Simulation summary

We ran GFN1-xTB (tight binding) on SnCSi6 (R3m) and found that its K_0 is 98 GPa. When RbLaS2 (R-3m, rhombohedral) (+1% biaxial strain in the (0001) plane) is calculated with WC, the minimum optical phonon frequency ω_min at the Γ point (imaginary modes negative) is 73.32 cm^-1. When hafnium monosilicide (Cmmm, orthorhombic) is calculated with MS2, the electronic density of states near the Fermi level (within about 0.2 eV) is 0.449 states/eV per atom and the ⟨v_F⟩ is 5.148 10⁵ m/s. When Ba2Zr6BCl17 (I4/m) (+1.2% biaxial strain in the (110) plane) is calculated with DFT (PBEsol), the cell volume per atom is 25.2 A^3/atom. Experiment gives unstrained Ba2Zr6BCl17 (I4/m) a volume of 25.01 Å³/atom (diffraction). When Nb3Mo3Al2 (Pmm2) (+1.6% uniaxial strain along [100]) is calculated with DFT (PBEsol), the electronic density of states near the Fermi level (within about 0.2 eV) is 0.918 states/eV per atom, the ΔE vs. the undeformed cell is 3.477 meV per atom and the uniaxial stress σ (positive in tension) is 4.467 GPa. When TiVO4 (I-4m2) (-3% biaxial strain in the (110) plane) is calculated with MACE-MPA-0 (machine-learned potential), the ΔE vs. the undeformed cell is 13.76 meV per atom and the mean biaxial stress (tension positive) is -6.448 GPa. We ran HSE06@PBE on ordered In0.75Al0.25N (Pm, monoclinic) (-3% biaxial strain in the (001) plane) and found that its calculated direct gap E_g,dir is 1.398 eV. We ran r2SCAN meta-GGA on In2GaAs2P5 (R3m, rhombohedral) and found that its calculated density is 4.318 g cm⁻³, its average nearest-neighbor distance is 2.413 Å, its lattice parameter along the a axis is 4.271 Å, its unit-cell parameter c is 44.12 Å and its average As-site bond length (4 nearest neighbors) is 2.438 Å. We ran r2SCAN+D3(BJ) on rock-salt SiC (Fm-3m) and found that its electronic density of states near the Fermi level (within about 0.2 eV) is 0.082 states/eV per atom. When Ga2NP (P3m1) (on the lattice of Ga2NAs) is calculated with HSE06 hybrid DFT, the calculated band gap is 0.00 eV. When ordered Hf0.5Zr0.5O2 (P21/c, monoclinic) is calculated with DFT (PBE) (remark: doubtful: it includes the strain energy of another functional's geometry), the ΔE_f is -3.48 eV per atom. We ran TPSS on In4PAs3 (Pmm2) (remark: doubtful: it includes the strain energy of another functional's geometry) and found that its ΔE_f is -0.19 eV per atom.